First-principles data

DFT-PBEsol run on Ta2Nb4AsP5 [Cm, No. 8], -1% uniaxial strain parallel to [010] finished: mean atomic volume = 16 Å3/atom
r2SCAN+rVV10 run on TiWN2 [R-3m, No. 166] finished: N(E) within ~0.2 eV of EF = 0.500 states/eV per atom, mean magnitude of the group velocity on the Fermi surface = 6.162 10⁵ m/s
DFT-PBEsol run on HgZn3Se2Te2 [Pmm2, No. 25] finished: mean atomic volume = 27 Å3/atom
r2SCAN+D3(BJ) run on CdHgSTe [P3m1, No. 156] finished: mean atomic volume = 30 Å3/atom
MACE-MPA-0 (machine-learned potential) run on BiSb [F-43m, No. 216] finished: energy relative to the P21/m phase = 219.7 meV atom⁻¹
DFT-r2SCAN run on LaBiAl2O6 [P42/mcm, No. 132], -1% isotropic strain within the (001) plane finished: a = 5.269 Å, c lattice constant = 7.688 Å, density = 7.747 g/cm^3, average nearest-neighbor distance ⟨dNN⟩ = 2.012 Å, shortest center-to-vertex distance in the Bi coordination polyhedron = 2.486 Å, d_max from Bi to its first coordination shell = 2.881 Å
PBEsol+SOC run on SnS [Pnma, No. 62] finished: theoretical minimum direct band gap = 0.770 eV [measured: smallest direct gap = 1.39 eV (alpha-SnS, orthorhombic Pnma, single crystal, 27 K, spectroscopic ellipsometry)]
DFT-PBEsol run on Cd2Zn2S3Se [P3m1, No. 156] finished: wavenumber of the lowest-lying optical phonon at the Brillouin zone centre (negative if imaginary) = 26.05 cm^-1
WC run on Ni4AuCuSn2 [Amm2, No. 38], -1% uniaxial strain parallel to [100] finished: N(E) within ~0.2 eV of EF = 0.585 states/eV per atom
DFT-PBE run on Ta2V3Cu [P63/mmc] finished: E_f = 0.0 eV per atom
HSE06@PBE run on cubic perovskite BaZrO3, initial space group P4mm finished: theoretical minimum direct band gap = 5.296 eV [measured: smallest direct gap = 4.89 eV (cubic perovskite, UV-visible transmittance)]
RPBE run on TaNbC2 [P-6m2], +0.75% biaxial strain in the (0001) plane finished: N(E) within ~0.2 eV of EF = 0.848 states/eV per atom
DFT-PBEsol run on BaAl2ZrO6 [R32, No. 155] finished: mean atomic volume = 11 Å3/atom
rev-vdW-DF2 run on SnSSe, nanosheet (remark: doubtful) finished: electron affinity = 5.3 eV
PET-OMAD-S (machine-learned potential) run on hexagonal Na3Sb (remark: without LO-TO splitting) finished: highest-frequency Γ mode without LO–TO splitting = 197 cm^-1
DFT-PBE run on K4SbTaO6 [P3, No. 143] finished: mean atomic volume = 18 Å3/atom
DFT-PBEsol run on LaGe2SbTe5 [P3m1, No. 156] (remark: doubtful: it includes the strain energy of another functional's geometry) finished: E_f = -0.5 eV per atom
PBE+D3(BJ) run on Sb2Se3 [Pnma, No. 62], -1% uniaxial strain parallel to [001] finished: a = 11.72 Å, cell parameter along the b axis = 4.001 Å, c lattice constant = 11.20 Å, density = 6.079 g/cm^3, average nearest-neighbor distance ⟨dNN⟩ = 2.695 Å, shortest center-to-vertex distance in the Se coordination polyhedron = 2.645 Å [measured: Sb2Se3 (orthorhombic, Pnma): a = 11.775, b = 3.975, c = 11.626 Å (300 K, Pnma setting, powder XRD, on the paper's own axes); unstrained Sb2Se3 (orthorhombic, Pnma): density = 5.84 g/cm³]
PET-MAD-S 1.6 (machine-learned potential) run on Ga4PAs2Sb [Pm, No. 6], -3.6% biaxial strain parallel to (001), zero out-of-plane strain finished: strain-induced change in total energy = 32.02 meV atom⁻¹, average in-plane stress (σxx + σyy)/2 (tensile > 0) = -6.582 GPa
DFT-PBE run on HfSnO4 [R-3m] finished: E_f = -2.4 eV per atom
PBE+U run on Sr3NiTa2O9 [P-3m1] finished: E_f = -3.2 eV per atom
GFN1-xTB (tight binding) run on SiC [I-4m2, No. 119], -1% isotropic strain within the (001) plane finished: mean atomic volume = 11 Å3/atom [measured: unstrained SiC (R3m): volume = 10.33 Å³/atom (diffraction)]
SevenNet-l3i5 (machine-learned potential) run on AuAgPdSn [P3m1, No. 156] finished: elastic stiffness c11 = 58.22 GPa, elastic stiffness c12 = 97.72 GPa, elastic stiffness c13 = 64.41 GPa, elastic stiffness c33 = 144.1 GPa, elastic stiffness c44 = 23.59 GPa
Stillinger-Weber (force field) run on Hg3STe2 [P3m1, No. 156], -0.75% uniaxial strain parallel to [0001] finished: mean atomic volume = 30 Å3/atom